Simulation summary

At the HSE level, cubic BrCs in No. 221 (at the lattice parameters of TlBr) shows a theoretical E_g^dir of 5.735 eV and a hole effective mass (harmonic mean over directions) of 0.828 m_e. As measured, unstrained BrCs (CsCl type, Pm-3m) has a band gap of 7.3 eV (mostly low-temperature values).
At the HSE level, trigonal CdHgO6Zn4 in No. 156 shows a theoretical E_g^dir of 0.547 eV.
According to HSE06+D3(BJ), monoclinic O3S in No. 14 has a theoretical E_g^dir of 7.599 eV and a median energy of optical excitations of 13.17 eV.
At the MS0 level, YbAsO4 in I41/amd (+3% uniaxial strain along [001]) (remark: 4f levels left out) shows a theoretical E_g^dir of 4.449 eV.
According to LMBJ, monoclinic C14Cl8S2 in No. 14 has a theoretical E_g^dir of 2.748 eV.
At the r²SCAN level, monoclinic Hg2S2SeTe3Zn4 in No. 8 (remark: doubtful: the gap is so narrow that the bands may be crossed or inverted) shows a theoretical E_g^dir of 0.094 eV.
At the r²SCAN level, rhombohedral GeMgO6Sc2 in No. 146 shows a theoretical E_g^dir of 5.092 eV.
According to M08-SO, monoclinic C8H4N2S2 in No. 14 (under 3 GPa pressure) has a theoretical E_g^dir of 6.071 eV.
At the HSE06+D3 level, triclinic C20H16Br2 in No. 2 shows a theoretical E_g^dir of 4.339 eV.
At the HSE level, rhombohedral BiLaMg2O6 in No. 146 shows a theoretical E_g^dir of 3.486 eV.
At the HSE level, orthorhombic Al2O5Sr2 in No. 71 shows a theoretical E_g^dir of 3.782 eV.
According to GLLB-SC, orthorhombic GeHgSe4Sr in No. 40 has a theoretical E_g^dir of 2.268 eV. In experiments on it, the optical gap is 2.42 eV (at an unstated temperature).
At the MN15 level, Ag2GeS3 in Cc shows a theoretical E_g^dir of 3.107 eV. When Ag2GeS3 (Cmc21) is measured, the smallest direct gap is 2.13 eV (powder, UV-vis diffuse reflectance).
According to TASK, a sheet of HfSe8Ti2Zr (uniaxial strain ε_yy = +1%, y in-plane and ⊥ shortest lattice vector) has a theoretical E_g^dir of 0.492 eV.
According to DFT-LDA, triclinic C14H6Mn2O6 in No. 2 has a theoretical E_g^dir of 2.370 eV.
According to revM11, orthorhombic O3SrZr in No. 63 (under 5 GPa pressure) has a theoretical E_g^dir of 10.96 eV.
According to r2SCAN0, ilmenite-type ZnSnO3 in R-3 (-1% uniaxial strain along [0001]) has a theoretical E_g^dir of 4.629 eV. As measured, unstrained ZnSnO3 (R-3) has an optical gap of 3.7 eV (at an unstated temperature, by optical absorption).
At the GW (G0W0@r2SCAN) level, AlGaNb2O8 in Cm (+1% uniaxial strain along [001], other dimensions held) shows a theoretical E_g^dir of 5.812 eV.
According to HSE06+D3, orthorhombic CCl3F in No. 62 (under 6 GPa pressure) has a theoretical E_g^dir of 6.645 eV.
At the HSE level, rhombohedral CdO4U (under biaxial strain of +4.5% in the (0001) plane) shows a theoretical E_g^dir of 3.667 eV and a hole effective mass (harmonic mean over directions) of 2.412 m_e.
According to HSE06@PBE, orthorhombic AlB3N4 in No. 44 has a theoretical E_g^dir of 4.322 eV.
According to HSE, trigonal F6HfInNa in No. 149 (under biaxial strain of +3% in the (10-10) plane) has a theoretical E_g^dir of 5.738 eV, an E(ε) − E(0) of 1.898 meV/atom and an average in-plane stress (σ_xx + σ_yy)/2 (tensile > 0) of 0.744 GPa.
At the HSE level, cubic F6SrTi in No. 225 shows a theoretical E_g^dir of 7.082 eV.
According to DSH, monoclinic C4H7BrINS2 in No. 9 has a theoretical E_g^dir of 4.612 eV.